Compound, Symmetry, Method, Average volume per atom [Å³/atom], experiment
La₂TeS₂, No. 62, r2SCAN meta-GGA, 28.0, -
FeCa₂O₃I, No. 129, r²SCAN+U+rVV10, 16.8, -
HgPd₅P, No. 123, r2SCAN meta-GGA, 15.7, -
Hf₂HgCS₂, No. 166, r²SCAN+rVV10, 19.5, -
cadmium dichloride, No. 129, HSE06+D3, 22.7, CdCl2 (R-3m): volume 24.94 Å³/atom (diffraction)
Ba2PtBi, Fm-3m, r2SCAN meta-GGA, 34.2, -
TlBaGeH, No. 156, r²SCAN+rVV10, 24.1, -
NaKSO₄, No. 164, r2SCAN meta-GGA, 13.8, NaKSO4 (P3m1): volume 13.96 Å³/atom (diffraction)